Calculated properties

Al3As2Sb (Imm2) (-1% axial strain in the [010] direction) was studied in MACE-MPA-0 (machine-learned potential), where its strain-induced change in total energy equals 0.682 meV atom⁻¹ and its uniaxial stress σ (positive in tension) equals -0.870 GPa.

In the lab, Ta (Im-3m) shows a volume of 18.06 Å³/atom (diffraction). Within LAK, Ta (Im-3m) is found to have a V/N of 19.0 Å³ per atom.

Within DFT (PBEsol), ScPb2TaO6 (Amm2) (remark: doubtful) is found to have an electron effective mass of 0.34 mₑ.

Within DFT (PBE), Hf3ZrCN3 (R3m) is found to have a DOS within ~0.2 eV of EF of 0.291 states/eV per atom.